First-principles data

SnGe (Fmmm) (+2.4% shear strain between [100] and [010]) was studied in r²SCAN, where its average nearest-neighbor distance ⟨dNN⟩ equals 2.699 Å, its min. Ge–1NN distance equals 2.578 Å and its largest Ge–ligand distance in the first coordination shell equals 2.820 Å. rock-salt ScSb was studied in LAK, where its DOS within ~0.2 eV of EF equals 0.146 states/eV per atom. Within PBEsol, CdLiBi (P4/nmm) is found to have a DOS within ~0.2 eV of EF of 0.353 states/eV per atom, a Voigt–Reuss–Hill shear modulus of 15.72 GPa, a Hill Young's modulus EH of 41.78 GPa, an elastic constant C11 of 65.32 GPa, an elastic constant C12 of 43.45 GPa and an elastic constant C13 of 28.72 GPa. ordered Sn0.2Si0.8C (P3m1) (ε_biax = +1% in the (11-20) plane) was studied in PBE, where its unit-cell parameter a equals 3.214 Å, its c equals 13.27 Å, its calculated density equals 4.098 g/cm^3, its average nearest-neighbor distance ⟨dNN⟩ equals 1.922 Å, its min. Sn–1NN distance equals 2.077 Å and its largest Sn–ligand distance in the first coordination shell equals 2.238 Å. HgCd2S2Se (P3m1) was studied in PET-MAD-S 1.6 (machine-learned potential), where its V/N equals 26.8 Å3/atom. Within SevenNet-l3i5 (machine-learned potential), monoclinic NbAlO4 (C2/m) is found to have a frequency of the lowest Γ-point optical mode (negative values denote imaginary frequencies) of 111.0 cm⁻¹. Within LDA, InAl2P3 (I-4m2) (on the lattice of InAl2As3) is found to have a frequency of the lowest Γ-point optical mode (negative values denote imaginary frequencies) of 91.58 cm⁻¹ and an average electronic part of the relative permittivity of 9.758. Within GFN1-xTB (tight binding), 3R-MoS2 (remark: doubtful: it relaxed to a cell whose proportions differ from the given one's by over 8%) is found to have a V/N of 17.8 Å3/atom. As measured, MoS2 (R3m) has a volume of 17.68 Å³/atom (diffraction). Within PBEsol, Nb2TaPO10 (P-4) (remark: doubtful) is found to have a me* of 1.62 mₑ. In2AgLiS4 (I-4) was studied in PBEsol, where its elastic constant C13 equals 43.23 GPa, its elastic constant C33 equals 63.00 GPa and its elastic constant C44 equals 23.84 GPa. SnTiSr2O6 (Fm-3m) (ε_biax = +0.5% in the (110) plane) was studied in rigid-ion Morse (force field), where its strain energy equals 0.640 meV atom⁻¹ and its average in-plane stress (tensile positive) equals 1.597 GPa. Within PBEsol, Co3Fe5 (Im-3m) (ε_biax = -1.5% in the (111) plane) is found to have a unit-cell parameter a of 5.567 Å, a calculated density of 8.782 g/cm^3, an average nearest-neighbor distance ⟨dNN⟩ of 2.397 Å, a min. Fe–1NN distance of 2.397 Å, a largest Fe–ligand distance in the first coordination shell of 2.451 Å and a lattice strain Δd/d0 of the (111) planes of 0.993 %. Within PET-MAD-S 1.6 (machine-learned potential), B2Te5 (I4/m) is found to have a bulk modulus B0 of 26 GPa. Within PBEsol, InGaAl2Se6 (R3) (+2.25% shear strain between [0001] and [1-100]) is found to have an average nearest-neighbor distance ⟨dNN⟩ of 2.540 Å, a min. Al–1NN distance of 2.516 Å and a largest Al–ligand distance in the first coordination shell of 2.648 Å. Within rev-vdW-DF2, CdI2-type CoBr2 (FM) is found to have a net magnetic moment μ of 1.00 μ_B/atom. AlGa6P3As4 (R3m) (+3% strain applied along the [11-20] axis) was studied in PBEsol, where its V/N equals 21.9 Å3/atom. Within PW91, Hf2PbBaO6 (P4/mmm) is found to have a computed smallest direct gap of 3.526 eV. Within r²SCAN, PbGe2C (P3m1) (at 1 GPa) is found to have a DOS within ~0.2 eV of EF of 0.458 states/eV per atom. Within SCAN, Al3Cu3Ir2 (C2/m) (remark: doubtful: it includes the strain energy of another functional's geometry) is found to have a formation energy per atom of -0.52 eV per atom. Within PBEsol, Fe2PtPd2Ni3 (Pmm2) is found to have a net magnetic moment μ of 1.16 μ_B/atom. Within LDA, ZnCuO2 (R3m) is found to have a DOS within ~0.4 eV of EF of 0.664 states/eV per atom. ordered In0.5Ga0.5As (P3m1) (lattice parameters set to InGaP2 values) was studied in r2SCAN0, where its computed E_gap equals 1.69 eV. Measurements on unstrained In0.5Ga0.5As (alloy, F-43m) find a band gap of 0.75 eV. A two-dimensional crystal of WTeSe (under an in-plane biaxial strain of +1.5%) was studied in HSE03, where its computed smallest direct gap equals 1.599 eV. CrHfC2 (R-3m) was studied in PBE, where its formation energy per atom equals -0.36 eV per atom. Within revPBE, a two-dimensional crystal of WS2 is found to have an average in-plane Young's modulus of the sheet of 134.9 N/m. Within WC, TlPbI3 (Cmcm) is found to have a formation energy per atom of -0.86 eV per atom. PbSi3C2Ge2 (Cmm2) (-2% strain applied along the [001] axis) was studied in r²SCAN, where its largest Pb–ligand distance in the first coordination shell equals 2.671 Å and its average lateral strain equals 0.568 %. Within AM05, Cd5Co5Sr2 (P-6m2) (lattice parameters set to Sr2Pt5Cd5 values) is found to have a spin polarization near EF of -55.54 % and a max. atomic spin moment ms of 1.717 μ_B. Within PBE, Ti2CN (R-3m) (+3% strain applied along the [1-100] axis) is found to have a V/N of 10.1 Å3/atom. H2GeMoO6 (R-3) was studied in r²SCAN, where its V/N equals 8.0 Å3/atom. MoVS5 (I4mm) was studied in PET-OMAD-S (machine-learned potential), where its frequency of the lowest Γ-point optical mode (negative values denote imaginary frequencies) equals -29.06 cm⁻¹. Within PBE, ZnSnPBi (Pmm2) is found to have a V/N of 29.1 Å3/atom.